Calculated properties

## beta-Nb2N, substitutional B impurity at the N site (B_N) (site 2 of 2), 11.1% B doping
DFT-PBEsol results
cell parameter a: 5.295 Å
lattice parameter c: 4.946 Å
average distance from the dopant site to its 6 nearest neighbors: 2.200 Å
volume change per atom: 1.314 %

## Nb2CS2 in R-3m, P substituting for S, 1 in 14
r²SCAN+D3(BJ) results
cell parameter a: 3.273 Å
lattice parameter c: 25.43 Å
average distance from the dopant site to its 3 nearest neighbors: 2.510 Å
volume change per atom: -0.373 %

## Ga3ScMg2O8 in Cm, substitutional Pb impurity at the Ga site (Pb_Ga) (site 3 of 3), 1 of 6 replaced
DFT-PBE results
cell parameter a: 17.31 Å
b lattice parameter: 3.404 Å
lattice parameter c: 5.772 Å
average distance from the dopant site to its 5 nearest neighbors: 2.217 Å
volume change per atom: 6.596 %

## C54 TiSi2 in Fddd
DFT-PBEsol results
cell parameter a: 4.762 Å
b lattice parameter: 8.182 Å
lattice parameter c: 8.498 Å
lab value: a = 4.8, b = 8.268, c = 8.552 Å (diffraction, on the paper's own axes)

## Al2NiCo in P21
DFT-PBEsol results
cell parameter a: 4.562 Å
b lattice parameter: 4.556 Å
lattice parameter c: 4.567 Å
calculated density: 6.003 g/cm³
average nearest-neighbor distance: 2.377 Å
conventional unit cell angle β: 90.23 °

## Pb2ZrTiO4S2 in I4mm, Br substituting for S (next to 1 Zr), 1 in 6
DFT (LDA) results
cell parameter a: 5.524 Å
lattice parameter c: 11.14 Å
mean shortest interatomic distance from the doping site: 2.644 Å
volume change per atom: 1.229 %

## InGaSeTe, Pb substituting for Ga in a sheet, 1 in 9
DFT-PBEsol results
cell parameter a: 4.054 Å
vertical height h between the lowest and highest atoms: 5.384 Å
average distance from the dopant site to its 4 nearest neighbors: 2.889 Å
per-atom area change ΔA/A0: 2.051 %

## Al2FeMn in P4/mmm
DFT-PBEsol results
cell parameter a: 2.860 Å
lattice parameter c: 5.931 Å
calculated density: 5.640 g/cm³
average nearest-neighbor distance: 2.478 Å
smallest interatomic separation: 2.446 Å

## Ge5S7Se3 in P3m1, substitutional Te impurity at the Se site (Te_Se) (site 2 of 3), 1 of 12 replaced
PBE+D3(BJ) results
cell parameter a: 3.470 Å
average distance from the dopant site to its 3 nearest neighbors: 2.783 Å
volume change per atom: 0.608 %

## GeBi3SbTe7 in P3m1, substitutional As impurity at the Te site (As_Te) (site 7 of 7), 14.3% As doping
r²SCAN+rVV10 results
cell parameter a: 4.271 Å
lattice parameter c: 23.62 Å
average distance from the dopant site to its 3 nearest neighbors: 2.850 Å
volume change per atom: -6.146 %

## Zn2SSe in P-4m2
DFT-PBEsol results
cell parameter a: 3.883 Å
lattice parameter c: 5.490 Å

## Al4GaInP4As2 in C2
DFT-r2SCAN results
cell parameter a: 5.616 Å
b lattice parameter: 16.78 Å
lattice parameter c: 5.617 Å

## Sc4S3Se3, substitutional Pb impurity at the Sc site (Pb_Sc) (next to 4 S and 2 Se) in a sheet, 1 of 8 replaced
DFT-PBE results
cell parameter a: 3.864 Å
b lattice parameter: 6.644 Å
vertical height h between the lowest and highest atoms: 6.412 Å
average distance from the dopant site to its 6 nearest neighbors: 2.943 Å
per-atom area change ΔA/A0: 2.246 %

## GaIn2As3 in I-4m2
DFT (LDA) results
cell parameter a: 4.159 Å
lattice parameter c: 17.70 Å

## Al2CoCu in P4/mmm
DFT-PBEsol results
cell parameter a: 2.844 Å
lattice parameter c: 5.992 Å
calculated density: 6.045 g/cm³
average nearest-neighbor distance: 2.482 Å
smallest interatomic separation: 2.455 Å

## pyrite-type ZnSe2 in Pa-3, Cl substituting for Se, 1 in 16
DFT-PBEsol results
cell parameter a: 6.232 Å
average distance from the dopant site to its 4 nearest neighbors: 2.650 Å
volume change per atom: -0.264 %

## Zn2AsBr, substitutional S impurity at the As site (S_As) in a sheet, 1 of 9 replaced
DFT-PBE results
cell parameter a: 4.151 Å
vertical height h between the lowest and highest atoms: 3.729 Å
average distance from the dopant site to its 4 nearest neighbors: 2.387 Å
per-atom area change ΔA/A0: -0.478 %

## RuMo7N8 in P-3m1, substitutional Nb impurity at the Mo site (Nb_Mo) (site 3 of 4), 14.3% Nb doping
DFT-PBEsol results
cell parameter a: 2.842 Å
lattice parameter c: 22.63 Å
average distance from the dopant site to its 6 nearest neighbors: 2.237 Å
volume change per atom: 0.923 %

## In5AlN6 in R3
DFT-PBEsol results
cell parameter a: 5.997 Å
lattice parameter c: 16.78 Å

## TaTi in Cmmm
DFT-PBE results
cell parameter a: 3.276 Å
b lattice parameter: 4.642 Å
lattice parameter c: 4.646 Å
calculated density: 10.75 g/cm³
average nearest-neighbor distance: 2.841 Å
smallest interatomic separation: 2.841 Å

## CoTe in P63/mmc
DFT-PBEsol results
cell parameter a: 3.847 Å
lattice parameter c: 5.200 Å
calculated density: 9.295 g/cm³
average nearest-neighbor distance: 2.574 Å
smallest interatomic separation: 2.574 Å
lab value: a = 3.888 Å (NiAs type), density = 8.77 g/cm³ (B8)

## CuPt-ordered In2AsSb in R3m, substitutional Ga impurity at the In site (Ga_In) (next to 3 As and 1 Sb), 1 of 14 replaced
DFT-PBEsol results
cell parameter a: 4.441 Å
lattice parameter c: 21.81 Å
average distance from the dopant site to its 4 nearest neighbors: 2.579 Å
volume change per atom: -1.195 %

## orthorhombic NiTa2Se5
PBE+D3(BJ) results
cell parameter a: 3.443 Å
b lattice parameter: 12.68 Å
lattice parameter c: 15.56 Å
calculated density: 7.969 g/cm³
average nearest-neighbor distance: 2.466 Å
mean layer spacing: 6.342 Å

## Si15Sb in F-43m
DFT-r2SCAN results
cell parameter a: 10.99 Å